First-principles data

We ran r2SCANh on orthorhombic Mo8NbIn15O48 (No. 35) (remark: the magnetic order is undecided) and found that its net moment is 0.02 μB per atom. In the lab, Ca2SiO4 (Pnma) shows a density of 2.94 g/cm³ (γ, olivine type). We ran DFT-HSE06 on gamma-Ca2SiO4 (Pnma) and found that its calculated least direct gap is 6.06 eV, its density is 2.97 g/cm³ and its energy above competing phases is -35 meV/atom. When Cs2HgSiTe4 (P-1) is calculated with r2SCAN+rVV10, the energy of formation is -0.67 eV per atom. When a (0001)-oriented hexagonal Bi3Sc5 surface (No. 193) is calculated with DFT-r2SCAN (remark: on (0001), next to Sc), the barrier to splitting gaseous CH4 in r2SCAN is 0.63 eV, the barrier to splitting adsorbed CH4 in r2SCAN is 0.96 eV, the transition-state energy for splitting CH4 in r2SCAN is 0.63 eV and the energy of CH4's fragments side by side in r2SCAN is -0.70 eV. When tetragonal Cu2ThSi2 (No. 139) is calculated with DFT-r2SCAN, the net moment is 0.00 μB per atom. We ran DFT-r2SCAN on tetragonal MoNb4Te4 (No. 87) and found that its energy of formation is -0.45 eV per atom. We ran DFT-HSE06 on hexagonal WPN (No. 186) and found that its calculated band gap is 1.56 eV. We ran DFT-HSE06 on orthorhombic Ga2Ni5O8 (No. 71) (remark: the magnetic order is undecided) and found that its largest atomic moment is 1.73 μB, its magnetisation is 0.16 T and its lead of parallel spins over the best other order is -86 meV per magnetic atom. When rhombohedral Cd7Te6S (No. 160) is calculated with DFT-r2SCAN, the shear modulus is 14 GPa and the Young's modulus is 38 GPa. We ran DFT-r2SCAN on orthorhombic ordered BeGe0.5Si0.5N2 (No. 26) and found that its density is 4.14 g/cm³, its energy above competing phases is 3 meV/atom and its cohesive energy is 5.47 eV/atom. When monoclinic TlLiNaKF6 (No. 4) is calculated with DFT-r2SCAN, the calculated band gap is 4.09 eV. When a (116)-oriented chalcopyrite In0.5Ga0.5Sb surface is calculated with DFT-r2SCAN, the surface energy is 0.56 J/m². When trigonal Mg2Ca7Sb2Te6 (No. 164) is calculated with r2SCAN+rVV10, the net moment is 0.00 μB per atom. When Lu2S3 (R-3c) is measured, the band gap is 3.44 eV (295 K, optical absorption edge). We ran DFT-HSE06 on cubic Lu2S3 (No. 206) and found that its calculated band gap is 3.22 eV. We ran DFT-r2SCAN on orthorhombic Ni3Co7 (No. 38) and found that its energy of formation is 0.00 eV per atom. When the (010) surface of GdBi7In8S24 (Cm) is calculated with DFT-r2SCAN, the surface energy is 0.40 J/m². We ran DFT-r2SCAN on monoclinic Sn7Sr16PoO32 (No. 10) and found that its volume is 15.2 Å³ per atom. We ran DFT-r2SCAN on a (312)-oriented tetragonal CoGe2 surface (No. 140) and found that its work function is 4.58 eV. In the lab, Zn2SnO4 (inverse cubic spinel, Fd-3m) shows a bulk modulus of 150 GPa (300 K, high-pressure synchrotron powder XRD). When Zn2SnO4 (P4122) is calculated with DFT-r2SCAN, the bulk modulus is 165 GPa. When monoclinic PoO4Te (No. 15) is calculated with DFT-HSE06, the complexity factor of the electrons in HSE06 is 3.7, the electron mass in HSE06, in the lightest direction is 0.33 mₑ, the electron mass in HSE06, in the heaviest direction is 1.75 mₑ, the least vertical distance from the electrons' band to the next, near its edge, in HSE06 is 0.28 eV, the assured complexity factor of the electrons in HSE06 is 2.4 and the assured density-of-states mass of the electrons in HSE06 is 1.08 mₑ. We ran DFT-r2SCAN on a (10-17)-oriented rhombohedral Be4KP3 surface (No. 166) and found that its surface energy is 0.46 J/m². We ran r2SCAN+rVV10 on a (10-1)-oriented triclinic ordered K0.125Na0.875PtAsS2 surface (No. 1) (against: InP) (remark: a learned potential puts a cut that couldn't be used 0.08 J/m² lower) and found that its semilocal ionisation energy is 5.47 eV and its semilocal electron affinity is 3.56 eV. When a (111)-oriented cubic Re2Ta3C surface (No. 213) is calculated with DFT-r2SCAN, the surface energy is 3.11 J/m². We ran r2SCAN+U on rhombohedral Mo2CuLi3O8 (No. 146) and found that its energy of formation is -2.00 eV per atom. When GeSe (Pnma) is measured, the band gap is 1.2 eV (optical). When rhombohedral GeSe is calculated with G0W0 with spin-orbit coupling, the calculated band gap is 0.59 eV. We ran DFT-r2SCAN on rhombohedral InZn3Mg12Se16 (No. 160) and found that its net moment is 0.00 μB per atom. We ran DFT-r2SCAN on CdSiN2 (I-42d) and found that its density is 5.95 g/cm³, its energy above competing phases is 23 meV/atom and its cohesive energy is 4.55 eV/atom. We ran DFT-r2SCAN on tetragonal MnFe2Ge (No. 123) and found that its volume is 12.3 Å³ per atom. When orthorhombic Ta2Zn4O9 (No. 60) is calculated with DFT-r2SCAN, the density is 7.72 g/cm³, the energy above competing phases is 34 meV/atom and the cohesive energy is 5.46 eV/atom. When monoclinic Cu3PSe2S2 (No. 5) is calculated with DFT-r2SCAN, the electronic permittivity by r2SCAN is 11.03. When CsCa2NH2 (P-3m1) is calculated with r2SCAN+rVV10, the volume is 18.9 Å³ per atom. When triclinic CdAg23CAs7S32 (No. 1) is calculated with r2SCANh, the density is 4.87 g/cm³.